DFT results

W3GeSi5(100) surface (Fmm2, #42), 4.6 Å thick layer / r2SCAN+SOC / theoretical band gap: 0.00 eV
HfC(11-20) surface (P63mc, #186), 5.7 Å thick layer / DFT (LDA) (remark: doubtful: the gap is so narrow that the bands may be crossed or inverted) / theoretical band gap: 0.08 eV
InAlAsSb(11-20) surface (P3m1, #156), 10.8 Å thick layer / DFT-HSE06 / theoretical band gap: 1.57 eV
α-quartz SiO2 (P3221), (0001) surface, 7.3 Å film / DFT-r2SCAN / theoretical band gap: 4.32 eV; vs measured: bulk SiO2 (hexagonal, P3121): band gap 8.9 eV (direct)
TiSiO4(100) surface (Cmmm, #65), 12.6 Å thick layer / DFT-r2SCAN / theoretical band gap: 1.63 eV
zinc-blende AlN(110) surface, 9.2 Å thick layer / HSE06@PBE / theoretical band gap: 3.99 eV; vs measured: bulk AlN (zincblende, F-43m): band gap 5.4 eV (298 K)
zinc-blende GaN (F-43m), (110) surface, 4.8 Å film / DFT-r2SCAN / theoretical band gap: 1.68 eV; vs measured: bulk GaN (zincblende, F-43m): band gap 3.3 eV (0 K)
wurtzite AlP (P63mc), (10-10) surface, 6.6 Å film / GLLB-SC / theoretical band gap: 3.22 eV; vs measured: bulk AlP (F-43m): band gap 2.43 eV
BiSbTe3 (P2/m), sheet, 1 layer / HSE06@PBE / theoretical band gap: 1.21 eV
γ-InSe (R3m), sheet, 2 layers / DFT (LDA) / theoretical band gap: 1.00 eV; vs measured: InSe (R3m): band gap 1.62 eV (nanostructure, 4 layers, 300 K, Photoluminescence)
BaSnS2, (010)-oriented film, thickness of about 12 Å, with substitution of the outermost Ba by Ca / HSE06@PBE / theoretical band gap: 2.41 eV
Sb2Te3 (R-3m, #166), freestanding sheet, 1L nanosheet / DFT-HSE06 / theoretical band gap: 1.02 eV; vs measured: bulk Sb2Te3 (tetradymite, R-3m): band gap 0.3 eV (298 K)
1T-SnSe2, freestanding sheet, 1L nanosheet / DFT-PBE / theoretical band gap: 0.81 eV; vs measured: bulk SnSe2 (1T layered hexagonal (trigonal), P-3m1): band gap 1.0 eV (optical absorption)
HfSeS (Cm), sheet, 1 layer / HSE06@PBE / theoretical band gap: 1.81 eV
Au(001) surface (Fm-3m, #225), 8.3 Å thick layer / revPBE+D3(BJ) / theoretical band gap: 0.00 eV; vs measured: bulk Au (Fm-3m): band gap 0 eV (a metal, no gap)
MgCdZn2Se3S (Cm, #8) / PBE0 / theoretical band gap: 3.14 eV
CsCl-type RuAl / r2SCAN+D3(BJ)+SOC / theoretical band gap: 0.00 eV; vs measured: band gap 0 eV (metallic, no gap)
Pt3S2Se4, freestanding sheet / GFN1-xTB (tight binding) / theoretical band gap: 1.14 eV
NaLuO2(001) surface (I41/amd, #141), 10.1 Å thick layer / HSE06@PBE / theoretical band gap: 4.49 eV
GaP(0001) surface (R-3m, #166), 6.4 Å thick layer / rSCAN / theoretical band gap: 2.02 eV; vs measured: bulk GaP (F-43m): band gap 2.24 eV (300 K)
Pt2HgTe3 (P-3m1, #164) / DFT-PBEsol / theoretical band gap: 0.00 eV
In3P2Sb(010) surface (Imm2, #44), 13.1 Å thick layer / r2SCAN+rVV10 / theoretical band gap: 0.65 eV
ilmenite-type NaBiO3 / DFT-r2SCAN / theoretical band gap: 1.72 eV; vs measured: band gap 2.62 eV
ZnHgSTe(11-20) surface (P3m1, #156), 8.6 Å thick layer / HSE06+D3(BJ) / theoretical band gap: 2.02 eV